At the PBE level, PtAgCu2 (R-3m) (-1.6% uniaxial strain along [0001]) shows a D(E) averaged from about 0.2 eV below to about 0.2 eV above E_F of 0.377 states/eV per atom and an axial stress under uniaxial loading (tensile positive) of -3.093 GPa.
At the PBE level, RuCoNi (I4mm) shows a D(E) averaged from about 0.2 eV below to about 0.2 eV above E_F of 1.421 states/eV per atom, an average band velocity magnitude at E_F of 2.992 10⁵ m/s, a degree of spin polarisation around E_F of -4.00 % and a maximum local spin moment of 0.909 Bohr magnetons.
According to PBE, Sc2GaAlO6 (P-6m2, no. 187) (ε_[0001] = -1.6%, uniaxial) has a conduction-band effective mass of 0.56 m₀.
According to PBE, AuCuF2 (R3m) (at 1.5 GPa) has a calculated band gap of 0.00 eV.
At the PBE level, SmNiCd4 (Cmcm) shows a lattice parameter a of 4.245 angstrom, a b lattice parameter of 16.20 angstrom and a lattice parameter c of 7.708 angstrom.
At the r²SCAN level, Si3C (P-4m2, no. 115) (+1.2% (001) biaxial strain) shows a strain perpendicular to the (001) plane of -0.771 %.
At the PBE level, Cu3Co (Cmmm, no. 65) (keeping the Fe3Co lattice) shows a D(E) averaged from about 0.2 eV below to about 0.2 eV above E_F of 0.604 states/eV per atom, an average band velocity magnitude at E_F of 4.179 10⁵ m/s, a degree of spin polarisation around E_F of -45.92 % and a maximum local spin moment of 1.552 Bohr magnetons.
According to PBEsol, Fe2CoNi (P4mm) (+1.5% uniaxial strain along [100]) has a D(E) averaged from about 0.4 eV below to about 0.4 eV above E_F of 1.073 states/eV per atom, a degree of spin polarisation around E_F of -33.32 %, a maximum local spin moment of 2.610 Bohr magnetons and an axial stress under uniaxial loading (tensile positive) of 1.807 GPa.
According to PBEsol, In4SeS3 (Pm, no. 6) has a lattice parameter a of 4.404 angstrom, a b lattice parameter of 3.994 angstrom, a lattice parameter c of 10.79 angstrom, a D_calc of 5.551 g/cm^3, an avg. NN distance r_NN of 2.542 angstrom and a conventional unit-cell parameter β of 90.32 degrees.
At the GLLB-SC level, WMoS4 (P-6m2, no. 187) (ε_[1-100] = +1%, uniaxial) shows a calculated band gap of 1.24 eV. In the lab, unstrained WMoS4 (alloy, P63/mmc) shows a band gap of 1.4 eV (photoluminescence at ambient conditions).
At the PBEsol level, thortveitite-type indium germanate (C2/m, no. 12) (ε_[001] = -0.5%, uniaxial) shows a distance from indium to the furthest atom in its first coordination sphere of 2.212 angstrom and a mean strain normal to the load axis of 0.173 %.
According to LDA, Ir2Ag3Cu11 (P3m1, no. 156) has a D(E) averaged from about 0.4 eV below to about 0.4 eV above E_F of 0.437 states/eV per atom.
According to PBEsol, Sn2GeSiO8 (I-4, no. 82) (+1.6% (110) biaxial strain) has a calculated minimum direct band gap of 1.465 eV.
According to PBE, wurtzite boron phosphide (+2% (0001) biaxial strain) has a lowest q = 0 optical phonon frequency ν_opt (minus sign if imaginary) of 213.4 cm⁻¹ and an average ε_∞ of 9.092. As measured, unstrained BP (zincblende, F-43m) has an electronic permittivity of 8.6.
According to PET-OMat-S (machine-learned potential), CoAg (R-3m, no. 166) has a formation enthalpy of 0.43 eV/atom.
At the PBEsol level, rock-salt hafnium carbide (Fm-3m, no. 225) (ε_[001] = +0.5%, uniaxial) shows a D_calc of 12.82 g/cm^3, an avg. NN distance r_NN of 2.306 angstrom, a shortest Hf–neighbor distance in the first coordination shell of 2.306 angstrom, a distance from hafnium to the furthest atom in its first coordination sphere of 2.320 angstrom and a mean strain normal to the load axis of -0.081 %. In experiments on unstrained HfC (cubic, Fm-3m), the density is 12.3 g/cm³ (293 K).
According to LDA, PbWO5 (Pmm2, no. 25) (pressure: 8 GPa) has a cell volume per atom of 13.7 Å³ per atom.
At the PBE level, zinc-blende AlAs (F-43m) (+3% uniaxial strain along [001]) shows a calculated minimum direct band gap of 1.568 eV. In experiments on unstrained AlAs (zincblende, F-43m), the smallest direct gap is 3.14 eV (300 K, transmission).
At the PBE+U level, ScSbNi2O6 (R3, no. 146) shows a lattice parameter a of 5.225 angstrom and a lattice parameter c of 14.19 angstrom. In experiments on it, a = 5.164, c = 14.001 Å (100 K, neutron powder diffraction).
At the CHGNet 0.3.0 (machine-learned potential) level, a 2D form of InGaS2 (uniaxial strain ε_xx = +0.5%, x ∥ shortest lattice vector) shows an energy relative to the unstrained structure of 0.068 meV atom⁻¹ and a σ_2D (uniaxial, tensile positive) of 0.147 N/m.
At the LAK level, Hf3ZrO8 (Pmm2, no. 25) (ε_[010] = +3%, uniaxial) shows a calculated band gap of 4.90 eV.
According to SevenNet-0 (machine-learned potential), rock-salt chromium nitride (remark: not the ground state) has a cell volume per atom of 9.0 Å³ per atom. Experimentally, it has a volume of 8.92 Å³/atom (diffraction).
At the WC level, HfAsI (P3m1, no. 156) shows a hole eff. mass (directional harmonic avg.) of 1.025 m₀.
At the MACE-MPA-0 (machine-learned potential) level, Sc5Y2N7 (C2/m, no. 12) (remark: without LO-TO splitting) shows a highest optical phonon frequency at Γ of 636 cm⁻¹.